Calculated properties

Within r²SCAN+D3(BJ), a 2D form of Hf2S7Se3Zr3 (space group Cm, no. 8) (1 monolayer) (remark: doubtful) is found to have a CBM effective mass of 0.50 m0.
Within r2SCAN, the neutral point defect Ni(S) in AgFNiO4S (space group P-1, no. 2) (32-atom simulation cell, with respect to the elemental phases) is found to have an E_f of 5.2 eV.
Bi3SbTe6 (space group P21/m, no. 11) was studied in HISS, where its computed smallest valence-to-conduction band gap at the same k-point equals 1.138 eV and its orientationally averaged effective hole mass (harmonic average) equals 0.472 m0.
NbS3Se5W3 (space group P3m1, no. 156) was studied in r²SCAN+rVV10, where its near-Fermi-level density of states (DOS, window half-width ≈ 0.4 eV) equals 0.245 states/eV per atom.
The point defect Al(Ga) (next to 2 As and 2 Se) in AgAs2Ga3Se2 (space group P-4m2, no. 115) (1-in-12 replacement) was studied in SCAN+rVV10 (remark: doubtful: it includes the strain energy of another functional's geometry), where its substitutional energy equals -0.7 eV.
Within PBEsol, the Pb5S6Sn (110) surface (space group P2/m, no. 10) (film 3.6 angstroms in thickness) is found to have a conduction band minimum below the vacuum level of 3.7 eV.
Mo2Ru5 (space group R-3m) was studied in LAK, where its near-Fermi-level density of states (DOS, window half-width ≈ 0.4 eV) equals 1.084 states/eV per atom.
the AgGaZn (100) surface (space group I4mm, no. 107) (film 12.1 angstroms in thickness) was studied in PBEsol+D3(BJ), where its computed energy gap equals 0.0 eV.
Cu2GeHgS2Te2 (space group Fmm2, no. 42) was studied in MACE-MPA-0 (machine-learned potential) (remark: without LO-TO splitting), where its ω_max(Γ) equals 274 cm⁻¹.
Within WC, the ordered Si0.5Ge0.5 (010) surface (space group Cm, no. 8) (7.9-Å-thick slab passivated with hydrogen) is found to have a computed energy gap of 1.2 eV. Measurements on Si0.5Ge0.5 (alloy, amorphous) find an optical gap of 1.43 eV (film, hydrogenated a-Si,Ge:H, about 50 at.% Ge, magnetron sputtered, Tauc plot).
Within HSE06, the BaHgKSb (110) surface (space group F-43m, no. 216) (film 11.6 angstroms in thickness) is found to have a computed energy gap of 1.2 eV.
Within BEEF-vdW, the AuSb (110) surface (space group Fm-3m, no. 225) (film 8.0 angstroms in thickness) (remark: doubtful) is found to have a near-Fermi-level density of states (DOS, window half-width ≈ 0.2 eV) of 0.507 states/eV per atom.
CrN5Nb2Ta2 (space group I4mm, no. 107) was studied in MACE-MPA-0 (machine-learned potential) (remark: not the ground state), where its V/N equals 11 Å³ per atom.
The neutral point defect P(Al) in AlGa3P2Sb2 (space group P3m1, no. 156) (32 atoms/cell) was studied in r²SCAN+rVV10+SOC, where its near-Fermi-level density of states (DOS, window half-width ≈ 0.4 eV) equals 0.184 states/eV per atom.
chromium thiophosphate (space group C2/m, no. 12) was studied in r²SCAN+rVV10, where its V/N equals 20 Å³ per atom. As measured, CrPS4 (C2) has a volume of 20.16 Å³/atom (diffraction).
C substituting for N (site 8 of 8) in InGaN2 (space group Cm) (1 in 16) was studied in HSE06 (remark: doubtful: a missing or small moment may come from starting with too little spin, or none), where its computed widest band gap in the vicinity of the Fermi level equals 1.212 eV and its computed occupied-unoccupied gap equals 0.000 eV. Experimentally, In0.5Ga0.5N (alloy, wurtzite, P63mc) has a band gap of 1.75 eV (film, 295 K, optical absorption).
Within PBEsol, the point defect Ag(Pt) in Pt2SnY2 (space group P4/mbm, no. 127) (1-in-12 replacement) is found to have a unit cell dimension a of 7.651 Å, a unit cell dimension c of 3.675 Å, an average distance from the dopant site to its 9 nearest neighbors of 2.976 Å and a ΔV/V (per-atom volumes) of 0.591 %.
AgAu8 (space group I4/mmm, no. 139) was studied in LDA, where its near-Fermi-level density of states (DOS, window half-width ≈ 0.2 eV) equals 0.277 states/eV per atom.
Within r2SCAN, the Ag4Au3Sn2 (001) surface (space group C2/m, no. 12) (film 16.7 angstroms in thickness) is found to have an average nearest-neighbor distance of 2.839 Å, a separation of the film's two opposite outermost atomic planes of 15.16 Å and a shortest interatomic distance of 2.720 Å.
Within PBEsol, the point defect Mg(Si) (site 2 of 2) in coesite (silica) (space group C2/c, no. 15) (1-in-8 replacement) is found to have a computed widest band gap in the vicinity of the Fermi level of 4.878 eV and a computed occupied-unoccupied gap of 0.140 eV. Measurements on undoped SiO2 (amorphous) find a band gap of 8.9 eV (approximate).
Within SOGGA, the (001) surface of alpha-GaBr2 (space group Pnna) (10.0 Å film) is found to have an E_vac − E_VBM of 6.6 eV.
Within TM, Cl2Lu2Pb (space group R-3m, no. 166) is found to have a near-Fermi-level density of states (DOS, window half-width ≈ 0.2 eV) of 0.216 states/eV per atom.
BaCaO20 (space group I4/mmm) was studied in r²SCAN+D3(BJ), where its density ρ equals 2.474 g cm⁻³, its average nearest-neighbor distance equals 1.363 Å, its unit cell dimension a equals 8.161 Å, its unit cell dimension c equals 10.02 Å, its average distance d_avg from Ba to the 8 nearest atoms equals 2.647 Å and its average distance d_avg from Ca to the 8 nearest atoms equals 2.345 Å.
Within r2SCAN, the point defect O(C) in CMo4N4Ta (space group P3m1, no. 156) (1-in-4 replacement) is found to have a unit cell dimension a of 2.893 Å, a unit cell dimension c of 14.20 Å, an average distance from the dopant site to its 6 nearest neighbors of 2.232 Å and a ΔV/V (per-atom volumes) of 0.253 %.
Within PBEsol, the (100) surface of TiMnSb (space group P4/nmm) (6.1 Å film) (remark: doubtful) is found to have a near-Fermi-level density of states (DOS, window half-width ≈ 0.2 eV) of 0.852 states/eV per atom, a near-EF spin polarization of -6.14 % and a maximum local spin moment of 1.806 μB.
Within LDA, a (110)-cut slab of zirconium monotelluride (≈10 Å thick, Te → S substitution at the outermost Te sites) is found to have a WF of 3.9 eV.
Within HSE06, the (100) surface of La3IrPt2 (space group C2/m) (6.9 Å film) (remark: doubtful) is found to have a near-Fermi-level density of states (DOS, window half-width ≈ 0.2 eV) of 0.401 states/eV per atom.
The (10-10) surface of LaIrAl (space group P-62m) (6.1 Å film) was studied in r2SCAN, where its WF equals 2.7 eV.
Within PBEsol+SOC, the (100) surface of CeAgAs2 (space group P4/nmm) (6.1 Å film) is found to have a WF of 3.9 eV.
Within PBEsol, the neutral point defect Ag(In) (5-fold site) in AgBa2In3Sn4 (space group P-4m2, no. 115) (30 atoms/cell) is found to have a near-Fermi-level density of states (DOS, window half-width ≈ 0.4 eV) of 0.361 states/eV per atom.
the Ge2IrTi2 (100) surface (space group P4/mnc, no. 128) (film 6.4 angstroms in thickness) was studied in HSE06, where its WF equals 4.0 eV.
Within LDA, HfMoNb (space group P4/nmm, no. 129) is found to have a near-Fermi-level density of states (DOS, window half-width ≈ 0.4 eV) of 1.214 states/eV per atom.